In3Al2P2Sb3 (R3m, no. 160), +1.5% [1-100] uniaxial strain by HSEsol -> cell volume per atom 28.3 Å^3/atom
ScPtPd2 (P4/mmm) by PBEsol -> cell volume per atom 15.3 Å^3/atom
Cs4KRb3Te4 (P-43m, no. 215) by MACE-MPA-0 (machine-learned potential) -> isotropic aggregate VS 0.987 km s⁻¹, Debye temperature ΘD from the average sound velocity 87.14 K
Ba2SrTiSn2O9 (P-3m1, no. 164) by PBEsol -> formation energy per atom -2.61 eV atom⁻¹
In2SbTe (P4/mmm, no. 123) by WC -> average DOS within approximately ±0.2 eV of the Fermi level 0.339 states/eV per atom, average band velocity magnitude at EF 9.878 10⁵ m/s
PbZn3O4 (P-4m2) by BLYP (remark: doubtful: the cell is unstable against strain in DFT) -> c11 158.7 GPa, c12 50.96 GPa, c13 85.49 GPa, c33 120.7 GPa, c44 -99.60 GPa
GeSi5C5Sn (P3m1, no. 156), under 5 GPa by r²SCAN -> relative volume change -2.737 %
ordered Hg0.75Cd0.25Se (R3m, no. 160), keeping the Hg3ZnSe4 lattice by HSE06 -> computed direct band gap 0.231 eV
Hf2Ta2Al3 (P6/mmm, no. 191) by r²SCAN -> average DOS within approximately ±0.2 eV of the Fermi level 0.617 states/eV per atom
OsAgO4 (I-4) by PBEsol -> average nearest-neighbor distance 1.833 Å
BaPb2Te3 (Immm) by HSE06 -> cell volume per atom 37.7 Å^3/atom
Sr2Ca2Sb2S (I4/mmm) by LDA (remark: without LO-TO splitting) -> highest-frequency Γ mode without LO–TO splitting 431 cm⁻¹
iron tetraphosphide (C222_1, no. 20) by PBEsol -> cell volume per atom 13.7 Å^3/atom; vs experimental value: volume 14.13 Å³/atom (diffraction)
tricalcium dinitride (P-3m1, no. 164) by r²SCAN -> computed direct band gap 2.544 eV; vs experimental value: Ca3N2 (α, anti-bixbyite, Ia-3): band gap 1.55 eV
Zr2TiHfO8 (C222, no. 21), keeping the Zr2TiGeO8 lattice by HSE06 -> computed bandgap 4.81 eV
lithium hexafluorostannate (P-31m, no. 162), keeping the Li2PbF6 lattice by HSE06 -> computed bandgap 7.72 eV
Cd7S4Te2Se (Imm2) by PET-MAD-S 1.6 (machine-learned potential) -> cell volume per atom 28.4 Å^3/atom
SrMg4SO4 (C2/m) by PBEsol (remark: doubtful: the cell and its end members may not have kept one structure) -> excess enthalpy over a mechanical mixture of C2/m SrMg4S5 and C2/m SrMg4O5 91.19 meV per atom
W7Ir (Pm-3, no. 200) by r²SCAN -> formation energy per atom 0.03 eV atom⁻¹
PbGe2S2Se (Cmc2_1, no. 36), keeping the PbSn2S2Se lattice by LDA -> computed bandgap 1.08 eV
TiP2O6F2 (P-3, no. 147) by LDA (remark: doubtful) -> CBM effective mass 3.19 m_0
Ti2NbMo5 (C2/m, no. 12) by r2SCAN+SOC -> cell volume per atom 15.9 Å^3/atom
ZrTiPd (P4/nmm, no. 129) by MACE-MPA-0 (machine-learned potential) -> formation energy per atom -0.46 eV atom⁻¹
Gd2MnCo2 (Immm, no. 71) by PBEsol+DMFT -> largest screened d-shell local moment in the paramagnetic phase 2.778 Bohr magnetons, largest equal-time local magnetic moment of any d shell 3.146 Bohr magnetons